double perovskite YNaCs2Br6 by PBEsol => mean electronic relative permittivity 3.179, long-wavelength refractive index (mean over directions) 1.783, birefringence (extraordinary less ordinary index) 0.000
AlInPAs (space group Pmm2), under an applied pressure of 1.5 GPa by PBE (remark: doubtful) => mean electronic relative permittivity 10.48
B3NP2 (space group Imm2) by PBEsol (remark: doubtful) => mean electronic relative permittivity 8.666, long-wavelength refractive index (mean over directions) 2.944
rocksalt lithium fluoride by PBE+D3 => mean electronic relative permittivity 2.059, long-wavelength refractive index (mean over directions) 1.435, birefringence (extraordinary less ordinary index) 0.000; vs measured: electronic permittivity = 1.92, refractive index = 1.3915 (NaCl type)
KTaO3 (space group Pm-3m), +1.6% biaxial strain in the (001) plane, other dimensions held by PBE => mean electronic relative permittivity 5.430, long-wavelength refractive index (mean over directions) 2.330, birefringence (extraordinary less ordinary index) -0.013; vs measured: unstrained KTaO3 (Pm-3m): electronic permittivity = 4.592; unstrained KTaO3 (cubic, Pm-3m): refractive index = 2.24 (single crystal, at 623 nm)
AlB3P4 (space group P-43m), [111] axis strained by +1.5%, remaining dimensions unchanged by PBEsol (remark: doubtful) => mean electronic relative permittivity 10.09
AgGaS2 (silver thiogallate) (space group R3m) by PBE (remark: doubtful) => mean electronic relative permittivity 9.578, long-wavelength refractive index (mean over directions) 3.095; vs measured: AgGaS2 (I-42d): electronic permittivity = 5.7 (optical reflectivity); AgGaS2 (chalcopyrite, I-42d): refractive index = 2.4
diamond (carbon) by PBEsol => mean electronic relative permittivity 5.840, long-wavelength refractive index (mean over directions) 2.417, birefringence (extraordinary less ordinary index) 0.000; vs measured: electronic permittivity = 5.7 (diamond, from n squared), refractive index = 2.41 (diamond, red light); C (graphite, P63/mmc): size of the birefringence = 0.5 (single crystal)
rocksalt silver(I) chloride, relaxed from the rocksalt structure by PBE => mean electronic relative permittivity 4.947, long-wavelength refractive index (mean over directions) 2.224, birefringence (extraordinary less ordinary index) 0.000; vs measured: electronic permittivity = 3.92 (298 K), refractive index = 2.0224 (cubic, at 1000 nm)
B2NP (space group P-6m2) by r²SCAN+D4 (remark: doubtful) => mean electronic relative permittivity 10.74, long-wavelength refractive index (mean over directions) 3.277
TiSiC2 (space group P3m1), [0001] axis strained uniaxially by -3% by r2SCAN => mean electronic relative permittivity 11.19, long-wavelength refractive index (mean over directions) 3.345
NbK3O8 (space group I-42m), at the lattice parameters of Rb3NbO8 by PBE => mean electronic relative permittivity 2.534, long-wavelength refractive index (mean over directions) 1.592, birefringence (extraordinary less ordinary index) -0.017
P-gold monobromide by LDA => mean electronic relative permittivity 6.674, long-wavelength refractive index (mean over directions) 2.583
TiO2 (titania) (space group Pnma) by PBEsol => mean electronic relative permittivity 4.350, long-wavelength refractive index (mean over directions) 2.086; vs measured: TiO2 (phase not stated): refractive index = 2.7 (at 632 nm, 298 K); TiO2 (rutile, P42/mnm): electronic permittivity = 7 (single crystal, direction not clearly stated)
Tl2SiF6 (space group Fm-3m), -3% biaxial strain in the (111) plane by LDA => mean electronic relative permittivity 2.728, long-wavelength refractive index (mean over directions) 1.652, birefringence (extraordinary less ordinary index) -0.005; vs measured: unstrained Tl2SiF6 (Fm-3m): refractive index = 1.546 (powder, at 589 nm, grain immersion in white light)
CuAu-ordered GaInP2 (space group P-4m2), +2.4% biaxial strain in the (001) plane by PBEsol (remark: doubtful) => mean electronic relative permittivity 11.83
HgNa4Sb2 (space group R-3m) by r2SCAN (remark: doubtful) => mean electronic relative permittivity 6.274, long-wavelength refractive index (mean over directions) 2.505
B2 cesium chloride by PBEsol => mean electronic relative permittivity 2.974, long-wavelength refractive index (mean over directions) 1.724, birefringence (extraordinary less ordinary index) 0.000; vs measured: electronic permittivity = 2.6 (table mostly at 300 K), refractive index = 1.64 (at 589.3 nm)
2H-SnS2 (space group P-3m1), +3% biaxial strain in the (0001) plane, other dimensions held by PBE+D3(BJ) (remark: doubtful) => mean electronic relative permittivity 8.048; vs measured: unstrained SnS2 (P-3m1): electronic permittivity = 7.6 (in the basal plane, infrared reflectivity)
CdMgZn2Se4 (space group P-42m), +2.4% biaxial strain in the (110) plane by PBE (remark: doubtful) => mean electronic relative permittivity 6.819, long-wavelength refractive index (mean over directions) 2.611
Rb2TeBr6 (space group Fm-3m), on the lattice of Rb2TeCl6 by PBE => mean electronic relative permittivity 4.532, long-wavelength refractive index (mean over directions) 2.129, birefringence (extraordinary less ordinary index) 0.000
ordered Mg0.75Zn0.25O (space group Pm-3m), +1.5% shear deformation between [001] and [110] by revPBE+U+D4 => mean electronic relative permittivity 3.659, long-wavelength refractive index (mean over directions) 1.913
LaYAl2O6 (space group Imm2) by PBEsol => mean electronic relative permittivity 4.508, long-wavelength refractive index (mean over directions) 2.123
ordered Sn0.75Si0.25O2 (space group R-3) by PBE (remark: doubtful) => mean electronic relative permittivity 5.618, long-wavelength refractive index (mean over directions) 2.370